DFT results

Ti2W3S4Se6 [#156]
functional: HSE03
calculated band gap: 0.00 eV

Al3InNP3 [#8]
functional: r2SCAN
energy of formation: -0.67 eV/atom

ordered Si0.5Ge0.5 [#44]
functional: r2SCAN
density: 3.917 g/cm³
mean distance to the nearest neighbour: 2.377 Å
lattice constant a: 3.925 Å
lattice constant b: 11.76 Å
lattice constant c: 5.547 Å
mean distance from the Si site to its 4 nearest neighbours: 2.385 Å

Mg2AgInSe4 [I-42m]
functional: r2SCAN+D3(BJ)
mean electron mass: 0.17 m_e

ordered Ga0.5Al0.5As0.5Sb0.5 [#26]
functional: PET-OMAD-S (machine-learned potential)
volume: 25.7 Å³/atom

Mg2AgSb [Fm-3m]
functional: LDA
lowest optical phonon at the zone centre (negative if imaginary): 74.23 cm⁻¹

rubidium iridium sulfide (RbIrS2) [#164]
functional: r2SCAN
static permittivity: 9.7

intermetallic MnCuZn6 [#123], under biaxial strain of -1% in the (001) plane
functional: r2SCAN
lattice constant a: 3.921 Å
lattice constant c: 7.021 Å
density: 7.857 g/cm³
mean distance to the nearest neighbour: 2.615 Å
shortest distance from Zn to its first shell of neighbours: 2.599 Å
longest distance from Zn to its first shell of neighbours: 2.773 Å

wurtzite beryllium oxide [#186], ε_[1-100] = +1%, uniaxial
functional: SG4
remark: without LO-TO splitting
top optical phonon: 865 cm-1
observed: unstrained BeO (bromellite, P63mc): highest zone-centre phonon 1097 cm⁻¹ (Raman)

SiC [P-6m2], +0.5% uniaxial strain along [11-20]
functional: GFN1-xTB (tight binding)
volume: 16.0 Å³/atom
observed: unstrained SiC (27-layer polytype, R3m): volume 10.34 Å³/atom (diffraction)

ordered In0.5Al0.25Ga0.25Se [#8]
functional: PET-OMat-S (machine-learned potential)
volume: 29.0 Å³/atom

Ti4Cr [I4/m]
functional: HSE06
calculated band gap: 0.00 eV

Rb2Zn2OSe2 [#12], ε_[100] = +1%, uniaxial
functional: LDA
energy relative to the unstrained cell: 0.622 meV/atom
uniaxial stress, positive in tension: 0.882 GPa

ordered Mg0.2Hg0.6Zn0.2Te [#160], at 1.5 gigapascals
functional: r2SCAN+D3(BJ)-ATM
calculated band gap: 0.31 eV

iridium indium boride (Ir2In2B) [#71], at 1.5 gigapascals
functional: HSE06
volume: 15.6 Å³/atom

PdCuPO [#129]
functional: PBEsol
remark: without LO-TO splitting
top optical phonon: 501 cm-1

ordered Hg0.75Zn0.25Se [#160], under biaxial strain of +2% in the (11-20) plane
functional: HSE06
volume: 28.4 Å³/atom

Cu3ZnGa2 [P4/mmm]
functional: LDA
density of states within about 0.2 eV of the Fermi level: 0.230 states/eV per atom

intermetallic LaAlSn [#187]
functional: r2SCAN
density of states within about 0.2 eV of the Fermi level: 0.220 states/eV per atom

strontium calcium gold antimonide (SrCaAuSb) [#216]
functional: N12
shear modulus (Hill average): 27.07 GPa
Young's modulus (Hill average): 67.09 GPa
elastic constant C11: 88.74 GPa
elastic constant C12: 19.92 GPa
elastic constant C44: 23.04 GPa

Li2CaOSe [#123]
functional: LDA
remark: without LO-TO splitting
top optical phonon: 432 cm-1

intermetallic Ru2CoAl4 [#166]
functional: PBEsol
remark: without LO-TO splitting
top optical phonon: 351 cm-1

intermetallic Nb8NiRu3 [#12]
functional: SG4
volume: 16.0 Å³/atom

Sn2Pb3Si3 [Cmm2], -1% biaxial strain in the (001) plane
functional: PET-MAD-S 1.6 (machine-learned potential)
lowest optical phonon at the zone centre (negative if imaginary): 22.34 cm⁻¹

gallium(II) sulfide (GaS) [#166], sheared by +2.25% between the [11-20] and [0001] axes
functional: PET-OMat-S+D3(BJ) (machine-learned potential)
remark: without LO-TO splitting
top optical phonon: 357 cm-1
observed: GaS (3R rhombohedral R-3m): highest zone-centre phonon 362 cm⁻¹ (film, Raman)

yttrium iridium hydride (YIrH6) [#166]
functional: LDA
elastic Debye temperature: 452.6 K

Si3GeTe4I4 [P1], -1.5% biaxial strain in the (010) plane
functional: PET-OMat-S+D3(BJ) (machine-learned potential)
lowest optical phonon at the zone centre (negative if imaginary): 33.54 cm⁻¹

ordered Zn0.5Cd0.5GeAs2 [#82]
functional: r2SCAN
energy of formation: -0.18 eV/atom

rubidium sodium selenide (RbNaSe) [#129]
functional: CAM-B3LYP
calculated smallest direct gap: 5.587 eV

half-Heusler TaIrGe, under biaxial strain of +0.8% in the (110) plane
functional: r2SCAN
energy relative to the unstrained cell: 2.468 meV/atom
mean in-plane stress, positive in tension: 2.796 GPa

Mg2GeS4 [I-42m]
functional: vdW-DF-cx
remark: doubtful: it includes the strain energy of another functional's geometry
energy of formation: -1.05 eV/atom

InAlSb2 [P3m1], +3% biaxial strain in the (11-20) plane
functional: r2SCAN
calculated smallest direct gap: 0.275 eV